Calculated properties

cubic BaSnO3 (Pm-3m); PBE0; computed E_gap 3.30 eV; vs experiment: band gap 2.99 eV (cubic perovskite, single crystal, 300 K, optical absorption)
rhombohedral GdNa3Br6 (R3, no. 146), neutral sodium monovacancy (V_Na) (site 3 of 3), pure-element reservoirs, 30-atom supercell; GGA-PBE; E_form 4.27 eV
trigonal CrTi2N3 (P-3m1, no. 164), tungsten-for-chromium substitution (W_Cr), 1-in-4 replacement; PET-OMat-S (machine-learned potential); ΔE_sub 0.87 eV
rhombohedral BiLiO3(11-20) surface (R-3c, no. 167), slab thickness = 8.1 Å; GGA-PBEsol; surface energy 1.17 J/m^2
rutile VO2(1 0 0) surface, slab thickness = 11.3 Å; DFT-LDA; surface energy 0.90 J/m^2
rhombohedral ordered Ga0.5In0.5N(10-10) surface (R-3m, no. 166), slab thickness = 4.5 Å; GGA-PBEsol; workfunction 5.03 eV
orthorhombic RuTiGe2O8 (Imm2, no. 44); GGA-PBE; magnetic moment 0.17 μB per atom
mixed-valence perovskite AuCsBr3(1 0 0) surface, slab thickness = 7.9 Å; revTPSS (remark: doubtful: it includes the strain energy of another functional's geometry); surface energy 0.08 J/m^2
orthorhombic BiPbRh (Ima2, no. 46); GGA-PBEsol; formation energy from the elements -0.11 eV per atom
monoclinic CdNiPt2(0 1 0) surface (C2/m, no. 12), slab thickness = 5.5 Å; GGA-PBE; surface energy 1.61 J/m^2
LaMnAs (P4/nmm), (100) surface, 8.0 Å film; GGA-PBE; N(E) within ~0.2 eV of EF 0.852 states/eV per atom; electron spin polarization in an energy window around EF -24.39 %; highest spin magnetic moment among all atomic sites 2.129 Bohr magnetons
Ti4CoIrNi2Si4 (Pm); GGA-PBEsol; N(E) within ~0.4 eV of EF 0.709 states/eV per atom
monoclinic ordered Hf0.5Ti0.5O2 (P21, no. 4); GGA-PBEsol; formation energy from the elements -3.30 eV per atom; vs experiment: HfTiO4 (orthorhombic alpha-PbO2 type, disordered, Pbcn): formation enthalpy -2034 kJ/mol (powder, 298 K, oxide-melt solution calorimetry with tabulated oxide enthalpies)
monoclinic ordered Al0.75Ga0.25P0.125As0.875 (Cm, no. 8); GGA-PBE; crystallographic density Dx 3.827 g cm⁻³; nearest-neighbor distance averaged over all atoms 2.457 Å; lattice parameter along the a axis 13.38 Å; b lattice parameter 4.037 Å; unit-cell parameter c 13.98 Å; β angle of the conventional unit cell 100.0 °
hexagonal Al5W (P6322, no. 182), neutral aluminum monovacancy (V_Al) (site 2 of 3), simulation box of 36 atoms; GGA-PBEsol; average outward relaxation of the first-neighbor shell around the defect -0.043 Å; displacement d_max of the most displaced host atom 0.133 Å
Al3InN4 (P-43m); revTPSS; enthalpy of mixing ΔH_mix from the F-43m end members AlN and InN 52.43 meV/atom